Computed values

PBEsol run on Ge3Si3N8 in P-6 finished: computed smallest direct gap = 2.991 eV
r2SCAN run on hexagonal WO3 in P6/mmm, at 6 GPa finished: electron effective mass = 0.28 m_e [measured: WO3 (P21/c) at ambient pressure: electron mass = 0.9 m_e (298 K, approximate value)]
PBEsol run on Sc₃Co₂Ge₃ in Cmcm, -1% equibiaxial strain in (001) finished: density of states within about 0.4 eV of the Fermi level = 0.651 states/eV per atom, energy relative to the unstrained cell = 2.390 meV/atom, mean in-plane stress, positive in tension = -2.225 GPa
MS2 run on TaNbSe5 in Pmn21 finished: electron effective mass = 0.78 m_e
rev-vdW-DF2 run on GeMo₂SnTe₆ in R3, -0.5% equibiaxial strain in (0001) finished: strain normal to the (0001) plane = 0.695 %
LDA run on In₃AlPAs₃ in P3m1 finished: formation energy = -0.27 eV/atom
PBE+rVV10L run on α-SnSe finished: computed band gap = 0.55 eV [measured: band gap = 0.89 eV (orthorhombic (GeS-type, Pnma), single crystal, 300 K, optical absorption)]
rigid-ion Morse (force field) run on ZrTiO4 in Cmmm, -0.75% uniaxial strain along [001] finished: energy relative to the unstrained cell = 0.699 meV/atom, uniaxial stress, positive in tension = -2.578 GPa
PET-OMAD-S (machine-learned potential) run on InBSb₂ in P3m1 finished: bulk modulus = 56 GPa
WC run on RuPt in P4/mmm, -0.8% equibiaxial strain in (001) (remark: without LO-TO splitting) finished: highest zone-center phonon = 213 cm-1
r2SCAN run on GaAlNSb in P3m1 finished: formation energy = 0.03 eV/atom
MACE-MPA-0 (machine-learned potential) run on BiTiO₃ in P4mm (remark: doubtful: it includes the strain energy of another functional's geometry) finished: formation energy = -2.15 eV/atom
PBEsol run on FeMnPtNi in Pmmm, ε_biax = +3% in the (001) plane, all other strains zero finished: magnetic moment = 0.00 μB/atom
PBE run on NiCuIn₄ in I422 (remark: without LO-TO splitting) finished: highest zone-center phonon = 204 cm-1
LDA run on AlB₇N₈ in Imm2 (remark: doubtful) finished: hole mass (harmonic mean over directions) = 1.280 m_e
PBEsol run on delafossite CuAlO2 in R-3m, +1.6% biaxial strain in the (0001) plane (remark: doubtful) finished: birefringence (extraordinary less ordinary index) = -0.332
PBE run on K in Im3̄m finished: bulk modulus = 7 GPa [measured: bulk modulus = 3.1 GPa (isothermal, static compression)]
LAK run on LaYAl₂O₆ in P4/mmm finished: electron effective mass = 0.52 m_e
PBE run on Co2PF in R-3m (remark: doubtful: it includes the strain energy of another functional's geometry) finished: formation energy = -0.54 eV/atom
r2SCAN run on Pr₂CuO₄ in I4/mmm (remark: doubtful) finished: volume = 14.0 Å³/atom [measured: volume = 13.69 Å³/atom (diffraction)]
PBEsol run on ZrTaTi₂Si₄ in Pmmm, -3.6% equibiaxial strain in (100) finished: volume = 14.8 Å³/atom
PBE+U run on GdRuSn in Pnma finished: formation energy = -0.49 eV/atom
PBEsol run on orthorhombic Ni₄B₃, -1.6% equibiaxial strain in (010) finished: volume = 8.1 Å³/atom [measured: unstrained Ni4B3 (Pnma): volume = 8.36 Å³/atom (diffraction)]
PBEsol run on Ag₂GaAlO₄ in C2/m, under an applied pressure of 20 GPa finished: longest distance from O to its first shell of neighbours = 1.949 Å, change in volume = -9.964 %